Computed values

- ordered ScIn0.5Ga0.5O3 (#8), N on the O site (N_{O}) (next to 1 Ga), site fraction 1/18: SevenNet-l3i5 (machine-learned potential) substitution energy 4.9 eV
- W3TiSi2C6 (#157): LDA density of states within about 0.4 eV of the Fermi level 0.441 states/eV per atom
- Al3Co (Pm-3m): PBEsol bulk modulus 135 GPa
- FeB-type titanium monosilicide (#62), (100) surface plane, 9.8 Å thick film: PBE density of states within about 0.2 eV of the Fermi level 0.576 states/eV per atom
- TiNiGe2 (#31), (100) surface plane, 5.8 Å thick film: PBEsol surface energy 1.3 J/m2
- Sc3Al2N5 (C2/m): PET-MAD-S 1.6 (machine-learned potential) formation energy -1.8 eV/atom
- ordered Ga0.6Al0.4As0.4Sb0.6 (#160), (11-20) surface plane, 6.4 Å thick film: LDA ionization energy 5.0 eV
- hexagonal cadmium sulfide: PET-OMat-S+D3(BJ) (machine-learned potential) volume 25 Å³/atom; vs experiment: volume = 25.12 Å³/atom (diffraction)
- delafossite AgRhO2 (#166), (11-20) surface plane, 6.2 Å thick film: MACE-MPA-0 (machine-learned potential) surface energy 1.1 J/m2
- W3Mo5N8 (P-6m2): LAK density of states within about 0.4 eV of the Fermi level 0.352 states/eV per atom
- NbCrC (#129), (100) surface plane, 7.7 Å thick film: PBEsol work function 4.0 eV
- AlGa2N3 (#44), neutral Al vacancy (V_{Al}), 30 atoms per supercell: LDA net spin moment of the cell 3 μB, largest spin moment on one atom 0.230 μB
- Hf2ZrCN2 (#164), (10-10) surface plane, 5.6 Å thick film: PET-OMat-S (machine-learned potential) surface energy 2.6 J/m2
- MoS2, sheet, under -2.4% of biaxial strain in its plane: PBEsol ionization energy 5.9 eV
- trirutile magnesium antimonate, (100) surface plane, 4.7 Å thick film: r2SCAN electron affinity 6.0 eV
- WC-type tantalum carbide: r2SCAN density of states within about 0.4 eV of the Fermi level 0.721 states/eV per atom, highest zone-centre vibration of the computed cell 537.1 cm⁻¹